DFT results

formula; symmetry; case; method; average volume per atom [Å³/atom]; expt.
tetragonal Pt1 Ta1 Ti1 W1; P4mm; -; PBEsol; 15.9; -
Y4Zr4Pb3Sb; I4mm; -; PET-MAD-S 1.6 (machine-learned potential); 26.8; -
SrCaZn2Cl8; I-4; -; PBEsol; 23.6; -
rhombohedral F2 H1 La1; R3m; -; optB88-vdW; 13.1; -
VPt; P4/mmm; +1.5% biaxial strain in the (100) plane; vdW-DF2; 15.8; unstrained VPt (P4/mmm): volume = 14.08 Å³/atom (diffraction)
tetragonal Hf1 In4 Ta1; P4/mmm; -; MACE-MPA-0 (machine-learned potential); 22.5; -
Sc5Co4Ni; P4/mmm; -; r2SCAN+rVV10; 15.3; -
SnSi3; Pmmn; -1.5% uniaxial strain along [010]; PBEsol; 23.0; -
trigonal Ge1 O6 Ru2; P-31m; -; PBEsol; 9.8; -
orthorhombic C6 Si5 Sn1; Pmm2; -; WC; 11.2; -
orthorhombic Ca2 Ni1 Pd1 Zn1; Imm2; -; HSE06; 20.6; -
orthorhombic Br2 I1 La1; Cmc2₁; -; vdW-DF3-opt2; 34.0; -